1. L12 TiIr3, 6 GPa: MS-B86bl cell volume per atom 13.9 Å3/atom; vs experimental value: TiIr3 (Pm-3m) at ambient pressure: volume = 14.21 Å³/atom (diffraction)
2. SiSe2 (space group P-3m1), +2.25% biaxial strain in the (0001) plane: r2SCAN+D3(BJ) hole effective mass mh* harmonically averaged over directions 0.881 m₀, total energy per atom referenced to zero strain 13.12 meV atom⁻¹, direction-averaged in-plane stress σip (positive for tension) 4.162 GPa
3. CaRhFeGe2 (space group I-4m2): PET-OMat-S (machine-learned potential) cell volume per atom 17.5 Å3/atom
4. CdHg4Se3STe (space group C222_1, orthorhombic), (010) in-plane biaxial strain of -2%: HSEsol cell volume per atom 28.3 Å3/atom
5. SnCdSSe (space group P2/m), -0.8% biaxial strain in the (001) plane: r2SCAN cell volume per atom 23.7 Å3/atom
6. Zn2SnGeAsSb3 (space group P1, triclinic), 1.5 GPa: PBEsol calculated bandgap 0.00 eV
7. Ga4N2PAs (space group P3m1, trigonal), P3m1 ordering, 20% unlike pairs: GAM calculated bandgap 0.00 eV
8. FeCo3Pt3 (space group Cm, monoclinic): MACE-MPA-0 (machine-learned potential) formation energy -0.09 eV per atom
9. Pb2CdS3 (space group I4/mmm, tetragonal), +1.5% equibiaxial strain in (110), other strain components zero: LDA total energy per atom referenced to zero strain 5.200 meV atom⁻¹, direction-averaged in-plane stress σip (positive for tension) 2.284 GPa
10. Mg4Sn2STe5 (space group P3m1, trigonal): HSE06 calculated bandgap 0.24 eV
11. Pb5Se2Te3 (space group Immm): PET-OMat-S (machine-learned potential) formation energy -0.47 eV per atom
12. In2Se (space group Fmm2, orthorhombic), 3 GPa: LDA density of states N(E) averaged over approximately EF ± 0.2 eV 0.294 states/eV per atom, average vF 9.194 10⁵ m/s
13. Mg4ZnTe5 (space group R-3m, rhombohedral): N12 reflectance R at λ = 589 nm 37.86 %, real part of the complex refractive index at 589 nm 4.122, extinction coefficient at 589 nm 0.543, real part of the complex refractive index at 193 nm 1.116, extinction coefficient at 193 nm 2.610
14. MoTe2F (space group R-3m): WC density of states N(E) averaged over approximately EF ± 0.2 eV 0.607 states/eV per atom, average vF 3.652 10⁵ m/s
15. CaCu2SiSe3Te (space group Cm), Cm order with 54% unlike pairs: PET-MAD-S 1.6 (machine-learned potential) cell volume per atom 24.1 Å3/atom
16. ZrCo5 (space group F-43m, cubic), -1.2% axial strain in the [111] direction: PBEsol cell volume per atom 12.0 Å3/atom
17. Mo2S2SeTe (space group P2_1/m, monoclinic): LDA calculated bandgap 0.00 eV
18. RaO (space group P6_3/mmc, hexagonal): MS0 median of the energy distribution of optical transitions 7.925 eV
19. Sc4As3S (space group Cmmm, orthorhombic): HSE06 density of states N(E) averaged over approximately EF ± 0.2 eV 0.191 states/eV per atom
20. IrMn (space group P4/mmm), +1.5% biaxial strain in the (001) plane: PBEsol+SOC density of states N(E) averaged over approximately EF ± 0.4 eV 0.994 states/eV per atom, maximum local spin moment 2.206 μB, maximum absolute site-resolved orbital moment m_orb 0.069 μB
21. FeTi2Ge2 (space group P4/mbm, tetragonal): LDA (remark: doubtful: it includes the strain energy of another functional's geometry) formation energy -0.59 eV per atom
22. Pd2AuSn4 (space group R-3m, rhombohedral), 2.5 GPa: WC calculated bandgap 0.00 eV
23. WCo2Pt (space group I-4m2), spins alternating (001) planes: PBEsol density of states N(E) averaged over approximately EF ± 0.4 eV 0.988 states/eV per atom, spin polarisation of the electronic states near the Fermi level -32.65 %, maximum local spin moment 0.925 μB, E − E(FM start) 0.54 meV per Co atom
24. PdHF6 (space group C2/m, monoclinic), (001) in-plane biaxial strain of -0.75%: r2SCAN+D3(BJ) unit-cell parameter a 4.910 Å, b-axis lattice constant 8.132 Å, cell length c 5.130 Å, ρ 4.043 g/cm^3, ⟨dNN⟩ 1.595 Å, shortest Pd–neighbor distance in the first coordination shell 1.866 Å